B2 GaCo (Pm-3m) by DFT-r2SCAN → E_form -0.20 eV atom⁻¹; vs experiment: formation enthalpy = -71 kJ/mol, or -0.37 eV/atom (B2)
CuPt-ordered GaInAs2, +1.6% biaxial strain in the (0001) plane by PET-OMat-S (machine-learned potential) → E(ε) − E(0) 4.724 meV/atom, mean in-plane normal stress in the tension-positive convention 1.742 GPa
GaIn3Se2S2 (P3m1), -3% biaxial strain in the (0001) plane by HSE06@PBE → theoretical Eg (direct) 1.909 eV
cubic TaC, -0.8% biaxial strain in the (001) plane by PET-OMAD-S (machine-learned potential) → volume per atom 10.8 Å3/atom; vs experiment: unstrained TaC (Fm-3m): volume = 11.04 Å³/atom (diffraction)
Sb2SeTe2, two-dimensional (2D) nanosheet, +1.2% biaxial strain in its plane by DFT-r2SCAN (remark: without LO-TO splitting) → highest optical phonon frequency at Γ 181 cm^-1
AlInN2 (R3m), at 8 GPa by SCAN → volume per atom 12.3 Å3/atom
HfNBr (Pmmn), at 8 GPa by PBE+D3(BJ) → frequency of the lowest Γ-point optical mode (negative values denote imaginary frequencies) 49.24 cm^-1, average high-frequency dielectric constant 6.234
SnGeSi (Imm2) by AM05 (remark: doubtful) → DOS within ~0.2 eV of EF 0.064 states/eV per atom
WSSe (P-6m2) by PBE+D3(BJ) → theoretical Eg (direct) 0.938 eV; vs experiment: WSSe (alloy, P63/mmc): optical gap = 1.77 eV (1 layer, micro-photoluminescence peak)
InScN2 (R-3m), -4.5% uniaxial strain along [0001], other dimensions held by DFT-PBEsol → mean nearest-neighbor separation 2.229 Å, distance from scandium to the closest atom in its first coordination shell 2.211 Å, longest Sc–X distance (X = first-shell neighbor) 2.211 Å
rock-salt CdS (Fm-3m) by DFT-PBEsol (remark: without LO-TO splitting) → highest optical phonon frequency at Γ 143 cm^-1; vs experiment: CdS (F-43m): highest zone-centre phonon = 246 cm⁻¹ (film, 4.1 nm, 100 K, in situ resonant Raman)
CoPt3B4 (Pm) by WC → DOS within ~0.2 eV of EF 0.245 states/eV per atom
Ti2TaC2Si (P3m1) by MACE-MPA-0 (machine-learned potential) → volume per atom 12.3 Å3/atom
Ga5Al3S8 (P3m1) by DFT-r2SCAN (remark: doubtful: it includes the strain energy of another functional's geometry) → E_form -0.89 eV atom⁻¹
Mg2GeSiO6 (R3) by DFT-PBEsol → volume per atom 9.3 Å3/atom
TiTaC2 (R-3m) by DFT-PBE → cell length a 3.123 Å, lattice parameter c 15.24 Å, mass density 9.780 g/cm3, mean nearest-neighbor separation 2.200 Å, distance from titanium to the closest atom in its first coordination shell 2.195 Å, longest Ti–X distance (X = first-shell neighbor) 2.195 Å
Fe2Si (P63/mmc) by DFT-PBEsol → maximum site-projected spin moment 2.027 Bohr magnetons
Cr3HfN4 (Cmmm) by DFT-PBEsol → net magnetization 0.96 μB per atom
moschelite (HgI) by LDA (VWN) → conduction-band effective mass 0.19 m_e
cubic TiBaO3, +3% uniaxial strain along [001] by WC → conduction-band effective mass 0.59 m_e; vs experiment: TiBaO3 (P4mm): electron mass = 6.5 m_e (n-type)
B2 ZnTi, -0.8% biaxial strain in the (001) plane by DFT-PBE → volume per atom 15.4 Å3/atom
AlScGa2O6 (R3), R3 order with 12% unlike pairs by DFT-PBEsol → E_form -2.62 eV atom⁻¹
Pd6GeSi2 (P-62m) by MACE-MPA-0 (machine-learned potential) → volume per atom 14.8 Å3/atom
Ti4HfN5 (R-3m), -2% biaxial strain in the (0001) plane by DFT-PBE → DOS within ~0.2 eV of EF 0.409 states/eV per atom
Hg4SeTe3 (P-43m), -3.6% uniaxial strain along [111] by Stillinger-Weber (force field) → E(ε) − E(0) 6.354 meV/atom, uniaxial normal stress (compression negative) -1.689 GPa
bct C (I4/mmm) by PET-OMAD-S (machine-learned potential) → C44 441.2 GPa, polycrystalline Poisson's ratio ν (Hill average) 0.109, Vickers hardness (empirical model) 62.98 GPa, longitudinal sound speed in the polycrystalline material 16.82 km s⁻¹, transverse sound velocity vt of the polycrystalline aggregate 11.14 km s⁻¹, Debye temperature (elastic) 2004 K; vs experiment: C (diamond, Fd-3m): Poisson's ratio = 0.07 (indenter), microindentation hardness = 100 GPa, longitudinal speed of sound = 18000 m/s, transverse speed of sound = 12.3 km/s (derived from measured elastic constants), Debye temperature = 2240 K (0 K)
La2Sc2SnSi (I4mm), -0.5% biaxial strain in the (001) plane by MACE-MPA-0 (machine-learned potential) → volume per atom 27.1 Å3/atom
TlCl (Cmcm), +1% biaxial strain in the (100) plane, other dimensions held by DFT-PBEsol (remark: doubtful) → conduction-band effective mass 0.29 m_e; vs experiment: unstrained TlCl (CsCl structure, Pm-3m): electron mass = 0.56 m_e (polaron mass, R point)
rock-salt LaP, +1.2% biaxial strain in the (001) plane by RPBE → frequency of the lowest Γ-point optical mode (negative values denote imaginary frequencies) 135.2 cm^-1
MnIrIn2 (Fm-3m), at 3 GPa by DFT-PBE → cell length a 6.504 Å, mass density 11.51 g/cm3, mean nearest-neighbor separation 2.816 Å, ⟨d⟩ from the Ir site to its 8 NNs 2.816 Å
TaSc2AsN4 (P-6m2) by DFT-PBE → DOS within ~0.2 eV of EF 0.077 states/eV per atom
Pb3CdTe4 (Pm-3m), +2.4% biaxial strain in the (001) plane by DFT-PBEsol → volume per atom 33.3 Å3/atom